Calculated properties

formula & symmetry & case & theory & remark & volume [Å^3/atom] & lab value \\
\hline
B19 TiPt & Pmma & uniaxial strain ∥ [001]: +3% & r²SCAN & - & 16 & unstrained TiPt (Pm-3m): volume = 16.26 Å³/atom (diffraction) \\
A15 Nb$_{3}$Sb & - & 4 GPa & OFR2 & - & 18 & Nb3Sb (Pm-3n) at ambient pressure: volume = 18.19 Å³/atom (diffraction) \\
TlAlS2 & C2/c & - & MACE-MPA-0 (machine-learned potential) & doubtful: it relaxed to a cell whose proportions differ from the given one's by over 8% & 28 & - \\
TiS & P-6m2 & - & LDA & - & 14 & TiS (R-3m): volume = 14.86 Å³/atom (diffraction) \\
cubic NaSrAs & F$\bar{4}$3m & - & optB88-vdW & - & 31 & NaSrAs (P-62m): volume = 27.04 Å³/atom (diffraction) \\
antifluorite Rb2S & Fm-3m & - & WC & - & 38 & volume = 37.31 Å³/atom (diffraction) \\
cubic Sc$_{3}$InO & Pm$\bar{3}$m & - & GGA-PBEsol & - & 17 & - \\
tetragonal MgLa$_{2}$InN & P4/mmm & - & MS-B86bl & - & 24 & - \\